We ran rSCAN on Ta4Li3CsO12 (Im-3) (remark: doubtful: it includes the strain energy of another functional's geometry) and found that its ΔH_f is -2.78 eV per atom.

We ran r2SCAN+D3(BJ) on C20H16Br4FeS8Se8 (P-1) (-0.8% biaxial strain in the (010) plane) and found that its volume per atom is 15.6 Å3/atom.

When Ga5N2As2Sb (Cm) is calculated with PET-MAD-S 1.6 (machine-learned potential), the shear modulus (VRH average) is 47.92 GPa, the Hill Young's modulus E_H is 121.6 GPa, the Voigt-Reuss-Hill Poisson ratio ν_VRH is 0.269, the empirical-model Hv is 7.237 GPa, the longitudinal wave speed c_L in a polycrystal is 5.087 km s⁻¹ and the transverse wave speed c_T in a polycrystalline solid is 2.859 km s⁻¹.

We ran DFT (PBEsol) on Cu2O (Imma) and found that its volume per atom is 12.5 Å3/atom. Measurements on Cu2O (Pn-3m) find a volume of 12.96 Å³/atom (diffraction).

When IrZnBr6 (P3) is calculated with DFT-LDA, the near-Fermi-level density of states (DOS, window half-width ≈ 0.4 eV) is 0.603 states/eV per atom.

We ran HSE06 hybrid DFT on FeMgLiO3 (Imm2) (-0.75% axial strain in the [001] direction) and found that its largest atomic spin magnetic moment is 4.163 μB.

When InNaSe2 (R-3m) (using the NaInS2 cell parameters) is calculated with DFT (PBEsol), the lowest optical phonon frequency at Γ (imaginary shown as negative) is 119.0 1/cm, the average high-frequency dielectric constant is 7.535 and the static refractive index n(0) averaged over directions is 2.745.

When ReTi3Se8 (P-3m1) is calculated with BEEF-vdW, the magnetic moment is 0.07 μB/atom.

We ran DFT (PBEsol) on Nb5CrMn4 (P4/mmm) (-1.5% biaxial strain in the (001) plane) and found that its near-Fermi-level density of states (DOS, window half-width ≈ 0.2 eV) is 0.637 states/eV per atom, its largest atomic spin magnetic moment is 0.056 μB, its energy relative to the unstrained structure is 10.17 meV/atom and its direction-averaged in-plane stress σ_ip (positive for tension) is -7.680 GPa.

We ran HSE06 hybrid DFT on WNiP (P-62m) (-3.6% uniaxial strain along [0001]) and found that its volume per atom is 12.0 Å3/atom.

When Fe6Si (R-3m) (FM state) is calculated with DFT (PBEsol), the calculated E_g is 0.00 eV.

We ran HSE06 hybrid DFT on CoMnV6 (Cmmm) (Cmmm-type ordering) (remark: doubtful: it includes the strain energy of another functional's geometry) and found that its energy relative to the P4/mmm ordering is -3.381 meV/atom.

We ran HSE06+D3 on Ne (Fm-3m) and found that its electron band mass is 0.77 m₀. Measurements on Ne (solid, Fm-3m) find an electron mass of 0.5 m_e (from Wannier series of Xe impurity, impurity exciton spectra).

We ran r2SCAN meta-GGA on TiVAs (P-62m) and found that its near-Fermi-level density of states (DOS, window half-width ≈ 0.2 eV) is 0.284 states/eV per atom, its spin polarization around the Fermi energy is -15.18 % and its largest atomic spin magnetic moment is 1.528 μB.

We ran DFT-LDA on NaIn3As2Se2 (P-4m2) (on the lattice of CuIn3As2Se2) and found that its electron band mass is 0.07 m₀.

When In5CuAg4 (P3m1) is calculated with PET-OMat-S (machine-learned potential) (remark: without LO-TO splitting), the highest phonon wavenumber at q = 0 (without LO–TO splitting) is 171 1/cm.

We ran HSE06+D3 on HfZrTiSe6 (P312) (+1% biaxial strain in the (0001) plane) and found that its calculated E_g is 0.84 eV.

We ran PBEsol+DMFT on RuC (Immm) and found that its largest screened d-shell local moment in the paramagnetic phase is 0.104 μB, its largest instantaneous d-shell moment m_inst is 1.551 μB and its quasiparticle mass enhancement 1/Z is 1.158.

When VMnNaF6 (P312) is calculated with MACE-MPA-0 (machine-learned potential), the shear modulus (VRH average) is 18.11 GPa, the Hill Young's modulus E_H is 47.00 GPa, the elastic stiffness c11 is 94.40 GPa, the elastic stiffness c12 is 48.62 GPa, the elastic stiffness c13 is 18.06 GPa and the elastic stiffness c33 is 39.26 GPa.

We ran DFT (PBEsol) on Ta4C3P (R-3m) and found that its lowest optical phonon frequency at Γ (imaginary shown as negative) is 76.56 1/cm.

We ran DFT (PBEsol) on NiPt4Fe4 (I4/mmm) (at 4 GPa) and found that its length of lattice vector a is 8.017 Å, its cell parameter along the c axis is 3.617 Å, its mass density is 15.18 g cm⁻³, its mean distance to the closest neighbouring atom is 2.592 Å, its min. Fe–1NN distance is 2.575 Å and its maximum first-shell bond length around iron is 2.713 Å.

When Ge2Pb7C3 (Cm) is calculated with N12, the near-Fermi-level density of states (DOS, window half-width ≈ 0.4 eV) is 0.374 states/eV per atom.

When Al4GaP4As (R3m) (shear strain of +2.4% between the [0001] and [11-20] directions) is calculated with r2SCAN meta-GGA, the hole conductivity effective mass (directional harmonic mean) is 0.352 m₀, the median optical transition energy is 5.093 eV, the energy relative to the unstrained structure is 1.710 meV/atom and the τ_shear is 1.091 GPa.

We ran DFT (PBEsol) on SnIn2AgAu2 (R3m) and found that its near-Fermi-level density of states (DOS, window half-width ≈ 0.2 eV) is 0.354 states/eV per atom.